Calculated properties

DFT-PBEsol predicts that monoclinic Na₂Ge₂Se₅ [P2₁/c] has a volume of 28.1 Å³/atom. In experiments on Na2Ge2Se5 (Pna21), the volume is 26.54 Å³/atom (293 K, diffraction). PBEsol+DMFT gives trigonal Sc₃TiSn₂N₂ [P3m1] a largest lasting moment of a d shell in the paramagnet of 0.162 μB, a largest instantaneous moment of a d shell of 1.575 μB and a mass enhancement of the quasiparticles of 1.099. WC gives BaTeH6 [C2] (remark: without LO-TO splitting) a highest zone-center phonon frequency of 1633 cm-1. DFT (r2SCAN) gives rhombohedral TlGaF₆ [R3̄] a mean electron effective mass of 0.57 m_e. MVS predicts that orthorhombic Mg₂SnS₄ [Cmc2₁] has a mean electron effective mass of 0.49 m_e. rev-vdW-DF2 gives orthorhombic In₃B₃N₄As₂ [Amm2] a volume of 16.7 Å³/atom. MACE-MPA-0+D3(BJ) (machine-learned potential) predicts that C3H5AuClN [P21/m] has a formation energy of -0.21 eV/atom. PET-OMAD-S (machine-learned potential) predicts that orthorhombic BaYLiTe₃ [Cmcm] has a shear modulus (Hill average) of 18.68 GPa, a Young's modulus (Hill average) of 47.51 GPa, a Poisson's ratio (Hill average) of 0.272, a longitudinal speed of sound in a polycrystal of 3.292 km/s, a transverse speed of sound in a polycrystal of 1.843 km/s and an elastic Debye temperature of 194.4 K. DFT (LDA) gives Cu2CoPbSe4 [I-42m] a density of states within about 0.2 eV of the Fermi level of 0.699 states/eV per atom, a spin polarisation near the Fermi level of -27.42 % and a largest spin moment on one atom of 1.823 μB. DFT-PBEsol gives rhombohedral RuAlO₃ [R3̄] a lattice constant a of 4.847 Å, a lattice constant c of 14.07 Å, a density of 6.127 g/cm³ and a mean distance to the nearest neighbour of 1.892 Å. PET-OMat-S (machine-learned potential) predicts that cubic MgNbFe₂ [Fm3̄m] (remark: doubtful: the cell is unstable against strain in DFT) has a longitudinal speed of sound in a polycrystal of 5.715 km/s, a transverse speed of sound in a polycrystal of 3.133 km/s and an elastic Debye temperature of 434.2 K. DFT (r2SCAN) gives rhombohedral CdZn₄Se₄Te [R3m] a calculated band gap of 0.23 eV. hybrid DFT (HSE06) gives tetragonal Mn₂Zr₂CSn₂ [I4/mmm] (on the lattice of Mn2Zr2CGe2) (remark: doubtful: the run may have ended in a false, metastable or unconverged electronic or spin state) a density of states within about 0.2 eV of the Fermi level of 0.368 states/eV per atom, a spin polarisation near the Fermi level of 3.94 % and a largest spin moment on one atom of 1.874 μB. hybrid DFT (HSE06) predicts that tetragonal BaAg₂As₂ [I4/mmm] (at 4 GPa) has a calculated band gap of 0.00 eV. DFT-PBEsol predicts that tetragonal URuGa₅ [P4/mmm] (remark: not the ground state) has a density of states within about 0.2 eV of the Fermi level of 0.836 states/eV per atom, a spin polarisation near the Fermi level of 6.15 % and a largest spin moment on one atom of 1.308 μB. DFT (r2SCAN) gives tetragonal Rh₄CuAl₅ [P4/mmm] a lattice constant a of 2.965 Å, a lattice constant c of 14.97 Å, a density of 7.700 g/cm³, a mean distance to the nearest neighbour of 2.573 Å, a shortest distance from Rh to its first shell of neighbours of 2.574 Å and a longest distance from Rh to its first shell of neighbours of 2.583 Å. DFT (r2SCAN) predicts that tetragonal Zr₅S₄ [I4/m] (at 20 GPa) has a lattice constant a of 9.590 Å, a lattice constant c of 3.399 Å, a density of 6.208 g/cm³, a mean distance to the nearest neighbour of 2.570 Å, a shortest distance from S to its first shell of neighbours of 2.552 Å and a longest distance from S to its first shell of neighbours of 2.708 Å. vdW-DF2 gives triclinic C₄H₈N₁₀O₈ [P1̄] (remark: doubtful) a hole mass (harmonic mean over directions) of 5.460 m_e. DFT (r2SCAN) predicts that tetragonal Ti₅CuNi₂ [P4₂/mmc] has a formation energy of -0.12 eV/atom. DFT (r2SCAN) predicts that BaVO3 [P-3m1] has a lattice constant a of 5.651 Å, a lattice constant c of 11.35 Å, a density of 6.250 g/cm³ and a mean distance to the nearest neighbour of 2.093 Å. In the lab, it shows a = 5.665, c = 11.463 Å (5-layer polytype, powder, Guinier XRD). DFT (r2SCAN) gives orthorhombic BaSrRhH₅ [Imm2] (+1.2% uniaxial strain along [100]) a volume of 15.1 Å³/atom. DFT-PBEsol predicts that tetragonal MgAg₂SnSe₄ [I4̄2m] (+0.75% biaxial strain in the (110) plane) has a volume of 26.9 Å³/atom. MEAM (force field) gives tetragonal Co₃Ni [I4/mmm] (+2% uniaxial strain along [110]) a volume of 11.1 Å³/atom. SOGGA predicts that rhombohedral Pb₂LaTaO₆ [R3̄] (remark: without LO-TO splitting) has a highest zone-center phonon frequency of 757 cm-1. HISS+SOC predicts that trigonal Cu₂AuTe₆ [P3̄1m] (on the lattice of Pd2AuTe6) has a calculated band gap of 0.00 eV. hybrid DFT (HSE06) predicts that cubic TiGa₇ [Fm3̄m] (on the lattice of TiAl7) has a bulk modulus of 96 GPa. HSE06+D3(BJ) gives triclinic C₂₂H₁₂N₂O₂S [P1̄] (at 3 GPa) (remark: doubtful: the cell may not be fully relaxed) a mean electron effective mass of 3.63 m_e. hybrid DFT (HSE06) gives NaCl-type mercuric telluride (at 1 GPa) a volume of 27.5 Å³/atom. Experimentally, HgTe (F-43m) at ambient pressure has a volume of 34.01 Å³/atom (diffraction). rSCAN gives orthorhombic BeHgCuS₃ [Imm2] a density of states within about 0.2 eV of the Fermi level of 0.374 states/eV per atom. DFT (r2SCAN) gives Mg4Zn3O7 [R-3m] (at 4 GPa) a hole mass (harmonic mean over directions) of 1.245 m_e. hybrid DFT (HSE06) gives monoclinic HgInPb [C2/m] a calculated band gap of 0.00 eV. DFT (LDA) predicts that La4InSbSe2 [P2/m] has a density of states within about 0.2 eV of the Fermi level of 0.438 states/eV per atom.